Simulation summary

| formula | space group | case | expt. | method | remark | result |
|---|---|---|---|---|---|---|
| Cu3TeS3Cl | R3m | Se substitutional on Cl (Se_Cl), (0001)-oriented, in-plane biaxial strain of +0.8%, 1 of 4 sites doped | - | r²SCAN+rVV10 | doubtful: it includes the strain energy of another functional's geometry | energy of substitution 1.69 eV |
| CdCl2-type NiI2 | - | 2D sheet, 1L nanosheet | - | rev-vdW-DF2 | not the ground state | max. atomic spin moment m_s 1.211 μ_B |
| Hg3Zn3Se3Te2S | P31m | - | - | PET-OMAD-S (machine-learned potential) | - | compression modulus 52 GPa |
| PdNiGeSi | Pmm2 | - | - | DFT-PBE | doubtful: it includes the strain energy of another functional's geometry | E_f -0.28 eV/atom |
| C54 TiSi2 | Fddd | - | formation enthalpy = -171 kJ/mol (solute-solvent drop calorimetry) | DFT-r2SCAN | doubtful: it includes the strain energy of another functional's geometry | E_f -0.52 eV/atom |
| ZrCl4 | P2/c | - | volume = 27.82 Å³/atom (diffraction) | PBE+D3(BJ) | doubtful | atomic volume 27.6 Å^3/atom |
| Mg2TiSiO6 | R3 | - | - | MACE-MPA-0 (machine-learned potential) | - | shear modulus (VRH average) 101.9 GPa; polycrystalline Young's modulus (Hill) 258.0 GPa; max. Γ phonon freq. (computed cell) 794.5 cm-1; E_mix (ref. MgSiO3 and MgTiO3, both R3c) 2.433 meV/atom; ν (Hill average) 0.266; longitudinal sound speed in the polycrystalline material 9.148 km s⁻¹ |
| (110)-oriented B2 CoFe surface | Pm-3m | 7.9 Å thin film | - | EAM (force field) | - | surface energy γ 1.75 J m⁻² |
| MnFe2Pd3Ni6 intermetallic | Pm | - | - | PET-OMat-S (machine-learned potential) | - | E_f -0.09 eV/atom |
| Sc2InGaN4 | P4/mmm | (110) surface, 11.2 Å film | - | DFT (LDA) | - | computed E_g 0.00 eV |
| ordered Ba0.5Sr0.5TiO3 | P4mm | neutral Ti monovacancy (V_Ti) (site 1 of 2), simulation box of 30 atoms | - | DFT-PBEsol | - | total spin magnetic moment of the cell 3.998 μ_B; max. atomic spin moment m_s 0.563 μ_B |
| (111)-oriented L12 LaPd3 surface | Pm-3m | 4.8 Å thin film | - | DFT-PBEsol | - | work function φ 3.38 eV |
| In6Te2Se3S | Cm | - | - | PBE+D3(BJ) | - | E_f -0.42 eV/atom |
| SnSTe | P3m1 | 2D sheet, 2-layer | - | r²SCAN+D3(BJ) | - | density of states N(E) averaged over approximately E_F ± 0.2 eV 0.250 states/eV per atom |
| (010)-oriented Al2AsN surface | Cm | 3.6 Å thin film | - | DFT-r2SCAN | - | ionization potential (IP) 5.78 eV |
| YNi5 | P6/mmm | neutral Ni vacancy (8-fold site), 36-atom cell | - | DFT-r2SCAN | - | density of states N(E) averaged over approximately E_F ± 0.4 eV 0.916 states/eV per atom; spin polarization ratio near the Fermi energy -53.62 %; total spin magnetic moment of the cell 11.22 μ_B; max. atomic spin moment m_s 0.563 μ_B |
| ordered Zn0.5Cd2.5WN4 | P1 | - | - | DFT-r2SCAN | - | average distance between Cd and its 4 nearest neighbours 2.264 Å |
| KTiZr2O6 (potassium titanium zirconium oxide) | Amm2 | - | - | DFT-PBEsol | - | max. atomic spin moment m_s 0.572 μ_B |
| ullmannite (NiSbS) | - | - | volume = 16.95 Å³/atom (diffraction) | MACE-MPA-0 (machine-learned potential) | - | atomic volume 17.6 Å^3/atom |
| ZnSiN2 | P3m1 | neutral N monovacancy (V_N) (next to 1 Si), simulation box of 36 atoms | - | DFT-PBE | doubtful | total spin magnetic moment of the cell 1 μ_B |
| NiZn intermetallic | - | slab cut parallel to the (110) plane, roughly 8 angstroms thick | - | DFT-PBE | - | density of states N(E) averaged over approximately E_F ± 0.2 eV 0.473 states/eV per atom |
| ordered InSbTe2.5Se0.5 | - | 2D sheet | - | DFT-HSE06 | doubtful: it includes the strain energy of another functional's geometry | mixing energy relative to isostructural InSbSe3 and InSbTe3 sheets 3.552 meV/atom |
| La3In intermetallic | - | slab cut parallel to the (111) plane, ~9 Å thick, outermost In replaced by Al | - | optB88-vdW | - | work function φ 3.28 eV |
| alpha-GeTe | R3m | (11-20) surface, 10.4 Å film | GeTe (R3m): electron affinity = 4.2 eV (2e+20 carriers per cm³, from Al-Al2O3-GeTe junction, tunnelling) | DFT-PBEsol | - | electron affinity (EA) 4.26 eV |
| V4Fe4Bi3Sb | P-43m | - | - | DFT-PBEsol | - | polycrystalline transverse sound velocity 1.808 km s⁻¹; Θ_D (elastic) 239.8 K |
| (100)-oriented SrBiO2I surface | Cmcm | 8.8 Å thin film | - | HSEsol | - | electron affinity (EA) 4.39 eV |
| ordered La2S1.5Te1.5 | Cm | Sb substitutional on Te (Sb_Te) (site 3 of 3), 1 out of 9 | - | vdW-DF-cx | - | computed largest energy gap near the Fermi level 0.295 eV; computed E_LUMO − E_HOMO 0.025 eV |
| Hf3TaSSe7 | Cm | sheet, 1 layer | - | PBE+D3(BJ) | - | cleaving energy 0.47 J m⁻² |
| MgCdHgTe3 (magnesium cadmium mercury telluride) | Imm2 | (010)-oriented surface, 4.6 Å thin film | - | HSE06@PBE | - | ionization potential (IP) 5.82 eV |
| (11-20)-oriented ordered In0.5Ga0.5P surface | P3m1 | 8.1 Å thin film | - | DFT-PBE | - | ionization potential (IP) 5.43 eV |
| SrBi3 intermetallic | - | slab cut parallel to the (111) plane, ~12 Å thick, outermost Bi replaced by P | - | PW91 | doubtful | density of states N(E) averaged over approximately E_F ± 0.2 eV 0.519 states/eV per atom |
| ordered Hg0.125Zn0.875Se0.5S0.5 | Pm | - | - | SevenNet-l3i5 (machine-learned potential) | - | atomic volume 22.8 Å^3/atom |